Computed values

Within r2SCAN, the (10-11) surface of Fe4Ni (R-3m) (6.3 Å film) is found to have a surface energy per unit area of 2.41 J m⁻². La2TaNbO8 (Cm, monoclinic) was studied in PBEsol, where its formation enthalpy equals -3.28 eV/atom. Within PBEsol, Pd3Au3In2 (Pmmm, orthorhombic) is found to have an electronic density of states near the Fermi level (within about 0.4 eV) of 0.324 states/eV per atom. Within DD-PBE0, the point defect As_Se (next to 2 Ag, 3 Ca and 1 Y) in Ca2YAgSe4 (P2/m, monoclinic) (on 1 of 16 sublattice sites) is found to have a calculated E_LUMO − E_HOMO of 0.000 eV. Within PET-OMat-S (machine-learned potential), a (110) slab of BaSrAgBi (F-43m, cubic) (8.6-Å-thick slab) is found to have a surface energy per unit area of 0.40 J m⁻². Within PBEsol, a (110) slab of Ga2GeBi (I-42d, tetragonal) (4.2-Å-thick slab) is found to have an electronic density of states near the Fermi level (within about 0.2 eV) of 0.243 states/eV per atom. Within LDA, a nanosheet of Bi2Sb2S3Te3 (P2/m, monoclinic) (1 ML) is found to have a calculated direct gap Eg,dir of 0.459 eV. In experiments on BaCoO3 (P63/mmc), the ordered moment is 0.53 μB (for Co, by neutron diffraction, on a powder). BaCoO3 (Cmcm, orthorhombic) was studied in HSEsol, where its largest local magnetic moment (spin contribution) equals 2.124 μ_B. Within LDA, a nanosheet of Sc2O2ClBr (Pmm2, orthorhombic) (1 ML) (remark: doubtful) is found to have a CBM depth below vacuum of 4.43 eV. The neutral point defect v_N (next to 3 In and 1 Sc) in ScInAlN3 (P3m1, trigonal) (periodic cell with 48 atoms) was studied in r²SCANh (remark: doubtful), where its total magnetization of the cell equals 0.500 μ_B and its largest local magnetic moment (spin contribution) equals 0.059 μ_B. A nanosheet of W2S3Te (C2/m, monoclinic) (number of layers: 4) was studied in rVV10, where its cleavage energy equals 0.51 J m⁻². Within PBEsol, Ga4AlN3P2 (C2, monoclinic) is found to have a me* of 0.14 m_0. Within LDA, Ir3Co (R-3m, rhombohedral) is found to have an electronic density of states near the Fermi level (within about 0.2 eV) of 1.077 states/eV per atom, an average electron speed at the Fermi level of 4.981 10⁵ m/s, an electron spin polarization in an energy window around EF of -8.68 % and a largest local magnetic moment (spin contribution) of 1.335 μ_B. Zr3TiTa4Ge4 (Amm2, orthorhombic) was studied in r2SCAN, where its formation enthalpy equals -0.66 eV/atom. Within r2SCAN, a (100) slab of Sc4Ge2O (I4/mmm, tetragonal) (6.2-Å-thick slab) is found to have an average nearest-neighbor distance of 2.431 Å, a film thickness t from the outermost nuclear positions of 4.523 Å and a minimum nearest-neighbour distance of 2.075 Å. Au5In (P2/m) was studied in r2SCAN, where its electronic density of states near the Fermi level (within about 0.4 eV) equals 0.295 states/eV per atom. Bi4Te3S3 (Pmn21, orthorhombic) was studied in r²SCAN+D3(BJ), where its me* equals 0.29 m_0. Within r²SCAN+D3(BJ), Au2Ag (Cmcm) is found to have an atomic volume of 17.1 A^3/atom. The neutral point defect v_P (site 5 of 7) in InGaAl5P7 (R3m, rhombohedral) (periodic cell with 42 atoms) was studied in r2SCAN, where its average outward relaxation of the first-neighbor shell around the defect equals -0.165 Å and its largest displacement of a host atom equals 0.506 Å. Rh substituting for Ca in Ca2SnO4 (Pbam) (1 in 8) was studied in PBEsol+U+SOC, where its total magnetization of the cell equals 2.953 μ_B, its largest local magnetic moment (spin contribution) equals 2.138 μ_B and its largest orbital moment magnitude on any atom equals 0.253 μ_B. The neutral point defect Au_Mg in MgAuF5 (P-1, triclinic) (periodic cell with 28 atoms) was studied in PBEsol, where its total magnetization of the cell equals 1 μ_B and its largest local magnetic moment (spin contribution) equals 0.483 μ_B. A (10-10) slab of IrAl6Si2 (P-62m, hexagonal) (17.3-Å-thick slab) was studied in LDA, where its electronic density of states near the Fermi level (within about 0.2 eV) equals 0.230 states/eV per atom. FeCoPt4Ni2 (I4/mmm, tetragonal) was studied in EAM (force field), where its bulk modulus equals 218 GPa. Within r2SCAN, a (11-20) slab of hexagonal VSi2 (5.3-Å-thick slab) is found to have an average nearest-neighbor distance of 2.447 Å, a film thickness t from the outermost nuclear positions of 4.407 Å and a minimum nearest-neighbour distance of 2.396 Å. Within PBEsol, a (11-20) slab of CuCoS2 (R-3m, rhombohedral) (8.3-Å-thick slab) is found to have a surface energy per unit area of 0.80 J m⁻². Within PBEsol, the neutral point defect Zr_i in Zr2Pt3PdSi4 (P-4m2, tetragonal) (periodic cell with 40 atoms) is found to have an electronic density of states near the Fermi level (within about 0.4 eV) of 0.441 states/eV per atom. Within OFR2, the point defect As_S (site 3 of 4) in NbWS2Se2 (Cm, monoclinic) (on 1 of 8 sublattice sites) is found to have an electronic density of states near the Fermi level (within about 0.4 eV) of 0.473 states/eV per atom. Within LDA, the neutral point defect Ga_Ag in AgZnGaSe3 (Cm, monoclinic) (pure-element reservoirs, 36-atom supercell) (remark: doubtful: it includes the strain energy of another functional's geometry) is found to have an energy of formation of 0.62 eV. CuPd6AuSn4 (P-3m1, trigonal) was studied in MACE-MPA-0 (machine-learned potential), where its formation enthalpy equals -0.41 eV/atom. Within r2SCAN, the (100) surface of Sr2As (I4/mmm) (11.9 Å film) is found to have a surface energy per unit area of 0.49 J m⁻². Within r2SCAN, Cl substituting for Se (site 1 of 2) in Li2BaSiSSe3 (Cm) (1 in 12) is found to have a total magnetization of the cell of 1 μ_B and a largest local magnetic moment (spin contribution) of 0.272 μ_B. The point defect As_S in Li6S2Se (C2/m, monoclinic) (on 1 of 8 sublattice sites) was studied in LDA (remark: doubtful: it includes the strain energy of another functional's geometry), where its substitution energy E_sub equals 3.66 eV.